According to DFT-PBEsol, rhombohedral TlRbGe₂Cl₆ (R3) has a formation energy of -1.14 eV atom⁻¹.
At the DFT (r2SCAN) level, monoclinic K₃Br₂ClF₆ (C2/m) shows a calculated Eg of 3.60 eV.
At the DFT-PBEsol level, La2Pd2O3N (Fmmm) shows a ΘD (elastic) of 385.2 K.
Experimentally, ZnS0.2Se0.8 (P63mc) has a band gap of 2.84 eV (nanostructure, UV-vis absorption edge). At the hybrid DFT (HSE06) level, rhombohedral ordered ZnS₀.₂Se₀.₈ (R3m) shows a calculated lowest direct band-gap energy E_dir of 2.470 eV.
At the PET-OMat-S (machine-learned potential) level, hexagonal Au₂Ta (P6₃/mmc) shows a single-crystal elastic constant C44 of 28.08 GPa, a ν (Hill average) of 0.390, a longitudinal sound velocity vl (polycrystalline) of 3.729 km/s, an aggregate shear-wave velocity VS of 1.586 km/s and a ΘD (elastic) of 203.9 K.
Experiment gives IrZrSb (F-43m) a smallest direct gap of 1.9 eV (powder, diffuse reflectance). According to hybrid DFT (HSE06), half-Heusler IrZrSb has a calculated lowest direct band-gap energy E_dir of 2.600 eV, a hole effective mass mh* harmonically averaged over directions of 0.338 m₀, a GH of 82.92 GPa, an E_VRH of 213.9 GPa, a single-crystal elastic constant C11 of 274.1 GPa and a single-crystal elastic constant C12 of 117.0 GPa.
When SiS2 (Ibam) is measured, the density is 2020 kg/m³ (298 K). At the DFT (r2SCAN) level, orthorhombic SiS₂ (Fdd2) shows a crystallographic density Dx of 1.988 g/cm3, a mean nearest-neighbor separation of 2.137 angstrom, a cell parameter along the b axis of 21.99 angstrom and an average distance d_avg from Si to the 4 nearest atoms of 2.140 angstrom.
At the DFT-PBEsol level, monoclinic Al₂Ga₃InP₄As₂ (Cm) (remark: doubtful) shows a low-frequency dielectric constant of 13.0.